Computed values

| formula | symmetry | system | experimental value | method | remark | result |
|---|---|---|---|---|---|---|
| SbIr7 | No. 225 | - | - | HSE06 | - | atomic volume 14.6 Å^3/atom |
| RhCoZnAl | No. 216 | - | - | vdW-DF3-opt1 | - | atomic volume 12.3 Å^3/atom |
| MoW3Rh8 | No. 8 | Cm site ordering | - | r2SCAN | - | unit cell dimension a 5.505 angstrom; lattice constant b 8.748 angstrom; c lattice constant 7.228 angstrom; calculated density 14.29 g/cm3; nearest-neighbor distance averaged over all atoms 2.693 angstrom |
| LaY3Zn3Ga | No. 160 | R3m atomic arrangement with 50% mixed pairs | - | r2SCAN | - | density of states within about 0.4 eV of the Fermi energy 0.762 states/eV per atom |
| CuSnBi | No. 107 | - | - | rVV10 | - | density of states within about 0.2 eV of the Fermi energy 0.479 states/eV per atom |
| Y2NiO4 | I4/mmm | - | - | PET-OMat-S (machine-learned potential) | - | atomic volume 12.2 Å^3/atom |
| PbZn4S5 | No. 119 | - | - | MS0 | - | electron effective mass 0.98 m_e |
| AgCu | P4/mmm | -2% uniaxial strain along [100] | - | PET-OMAD-S (machine-learned potential) | - | atomic volume 14.0 Å^3/atom |
| AsCl5 | P63/mmc | - | - | rev-vdW-DF2 | without LO-TO splitting | highest Γ-point phonon frequency 381 cm-1 |
| Ca3Fe2O5Br2 | No. 139 | - | - | LDA | - | density of states within about 0.4 eV of the Fermi energy 0.378 states/eV per atom; spin polarisation near the Fermi level -26.33 %; maximum site-projected spin moment 3.083 Bohr magnetons |
| rock-salt yttrium nitride | - | - | volume = 14.50 Å³/atom (diffraction) | WC | - | atomic volume 14.4 Å^3/atom |
| Cd3In | No. 221 | (001) plane strained biaxially by +2.4% | - | SevenNet-l3i5 (machine-learned potential) | - | atomic volume 24.4 Å^3/atom |
| KInF3 | No. 146 | - | - | GW (G0W0@r2SCAN) | - | computed minimum direct energy gap 6.511 eV |
| B2 NiTi | No. 221 | - | formation enthalpy = -68 kJ/mol, or -0.35 eV/atom (B2) | mBEEF | - | ΔEf -0.38 eV atom⁻¹ |
| Sc3Sb2Te | No. 15 | - | - | optB88-vdW | doubtful: it includes the strain energy of another functional's geometry | energy per atom referenced to the Immm atomic arrangement -0.173 meV per atom |
| V3IrRh | No. 63 | - | - | optPBE-vdW | - | density of states within about 0.4 eV of the Fermi energy 1.046 states/eV per atom |
| LaPtGaSi | No. 63 | - | - | PET-OMat-S (machine-learned potential) | without LO-TO splitting | highest Γ-point phonon frequency 318 cm-1 |
| G-phase MnAl12 | - | uniaxially strained by -1.5% along [111] | - | MS-PBEl | - | density of states within about 0.4 eV of the Fermi energy 0.268 states/eV per atom |
| NaBrF2 | No. 166 | at 5 gigapascals | - | HSE06 | - | computed band gap Eg 2.85 eV |
| VSn2PtS8 | No. 164 | with the lattice vectors of VSn2PtSe8 | - | HSE06 | - | total magnetic moment per atom 0.08 μ_B/atom |
| USbAsO6 | - | atomically thin sheet, isotropic in-plane strain of +2% | - | r2SCAN | doubtful | electron affinity 4.31 eV |
| VPbGe | No. 151 | - | - | r2SCAN | doubtful: it includes the strain energy of another functional's geometry | ΔEf 0.30 eV atom⁻¹ |
| 2H-niobium diselenide | - | uniaxially strained by +1.5% along [1-100] | unstrained NbSe2 (2H, P63/mmc): band gap = 0 eV (a metal, no gap) | r2SCAN+D3(BJ) | - | computed band gap Eg 0.00 eV |
| NiRu3Co2 | No. 38 | (100) plane strained biaxially by +1.5% | - | r2SCAN | - | density of states within about 0.2 eV of the Fermi energy 1.090 states/eV per atom; spin polarisation near the Fermi level -5.13 %; maximum site-projected spin moment 1.864 Bohr magnetons; strain energy 7.889 meV per atom; average in-plane normal stress (+ tensile, − compressive) 6.713 GPa |
| GaAlBAs2P | No. 4 | - | - | PET-OMat-S+D3(BJ) (machine-learned potential) | - | energy per atom referenced to the C2 atomic arrangement -0.887 meV per atom |
| AgTiSnS4 | No. 74 | uniaxially strained by +2% along [001] | - | r2SCAN | - | first-shell Ag bond distance (max.) 2.529 angstrom; mean ε_trans -0.819 % |
| Mo2Ag2CoAl3 | P4mm | - | - | r2SCAN | - | total magnetic moment per atom 0.30 μ_B/atom |
| In2Al2SbAs3 | No. 65 | - | - | r2SCAN+rVV10 | doubtful | extinction coefficient κ (λ = 589 nm) 2.369 |
| MgTiN2 | No. 122 | - | - | r2SCAN | - | bulk elastic modulus 153 GPa |
| Zr3WSe6 | No. 148 | - | - | PET-OMat-S (machine-learned potential) | - | ΔEf -1.05 eV atom⁻¹ |
| CrB-type scandium monosilicide | - | biaxially strained by +3% in the (100) plane, cell otherwise fixed | - | mBEEF | - | density of states within about 0.2 eV of the Fermi energy 0.525 states/eV per atom; ⟨vF⟩ 4.330 10⁵ m/s; strain energy 21.52 meV per atom; average in-plane normal stress (+ tensile, − compressive) 6.774 GPa |
| MoCoNiSi6 | No. 44 | - | - | MACE-MPA-0 (machine-learned potential) | - | lowest q = 0 optical phonon frequency ν_opt (minus sign if imaginary) 129.8 cm-1 |